Simulation summary

Within GGA-PBE, CsO3Cl (R3m) is found to have a Γ-point frequency of the computational cell's topmost phonon branch of 899.7 cm-1.
Experimentally, AlPO4 (P3121) has a volume of 12.86 Å³/atom (diffraction). Within PET-OMAD-S (machine-learned potential), AlPO4 (I-4, No. 82) is found to have a mean atomic volume of 16 Å^3/atom.